Compound & Space group & Case & Method & Remark & Result & expt. \\
\hline
AlP3Sr3 & Cmce & - & HSE06 & - & calculated smallest direct band-gap energy E_g,dir 1.79 eV; calculated E_g^SOC 1.79 eV & - \\
Cu2CdSiTe2Se2 & Fmm2 & (001) surface & r²SCAN+rVV10 & - & surface energy per unit area 0.4 J m⁻² & - \\
AsScTe & P4/nmm & - & r²SCAN+rVV10 & - & formation energy from the elements -1.1 eV per atom & - \\
Mg2RuGe & Fm-3m & - & r²SCAN+rVV10 & - & highest magnetic moment on any atom 0.89 μ_B; magnetization 0.00 T; magnitude of the spin polarisation of the Fermi-level density of states 0.00 %; lowest energy among non-FM spin configurations, referenced to FM -24 meV per magnetic atom & - \\
In5Te6 & C2/m & - & r²SCAN+rVV10, from the Fermi surface & - & ⟨ħω_p⟩ 4.01 eV & - \\
Pb(HCO2)2 & P212121 & - & r²SCAN+rVV10 & - & volume per atom 11 Å³/atom & volume 11.78 Å³/atom (297 K, diffraction) \\
brookite O2Ti & - & - & r²SCAN & - & volume per atom 11 Å³/atom & volume 10.72 Å³/atom (diffraction) \\
CNTi2 & Imma & - & r²SCAN & - & second-highest principal plasma energy divided by the highest 0.98; solar absorptance α_s (flat surface) 46 %; light transmittance τ_v of a layer of thickness 10 nm under daylight illumination 51 %; −ε′/ε″ (633 nm) 0.00; reflectance R at λ = 633 nm 28 %; difference in reflectivity between polarization directions at a wavelength of 633 nm 2 points & - \\
dolomite (C2CaMgO6) & - & - & r²SCAN & - & ε_∞ (r2SCAN) 2.66 & - \\
WO2F & C2/c & - & r²SCAN+U & - & volume per atom 15 Å³/atom & - \\
AsNdO4 & I41/a & - & r²SCAN & - & ε_∞ (r2SCAN) 3.71 & - \\
PSbSnZn & Cc & - & AMSET (on r²SCAN's bands) & - & electron mobility in the photodiode 3641.6 cm² V⁻¹ s⁻¹; hole mobility in the photodiode 935.1 cm² V⁻¹ s⁻¹ & - \\
CFe2Ho2Si2 & C2/m & - & r²SCAN+rVV10 & 4f moments left out & highest magnetic moment on any atom 1.36 μ_B; magnetization 0.00 T; magnitude of the spin polarisation of the Fermi-level density of states 0.00 %; lowest energy among non-FM spin configurations, referenced to FM -28 meV per magnetic atom & - \\
BiGdTe3 & R3m & (11-20) slab & r²SCAN+rVV10 & - & surface energy per unit area 0.7 J m⁻² & - \\
Sr7Bi3O2 & I4/mmm & - & r²SCAN, from the Fermi surface & - & ⟨ħω_p⟩ 1.94 eV & - \\
Tl2PbO4 & Pnma & - & HSE06 & - & calculated smallest direct band-gap energy E_g,dir 2.25 eV & - \\